Computed values

With AM05, we obtain for rutile nickelous fluoride [P42/mnm] a lattice constant a of 4.654 Å and a lattice constant c of 3.045 Å. As measured, it has a = 4.65, c = 3.084 Å (diffraction).
Calculations on tetragonal scheelite bismuth vanadium tetraoxide (single point on the r2SCAN geometry) with hybrid DFT (HSE06) yield a theoretical least direct gap of 3.37 eV.
With PBE0, we obtain for TaCl3 (tantalum(III) chloride) [C2/m] a theoretical band gap of 2.16 eV.
Calculations on monoclinic chromous sulfide with revPBE yield a volume of 15.9 Å³ per atom. Experimentally, CrS (P63/mmc) has a volume of 14.81 Å³/atom (diffraction).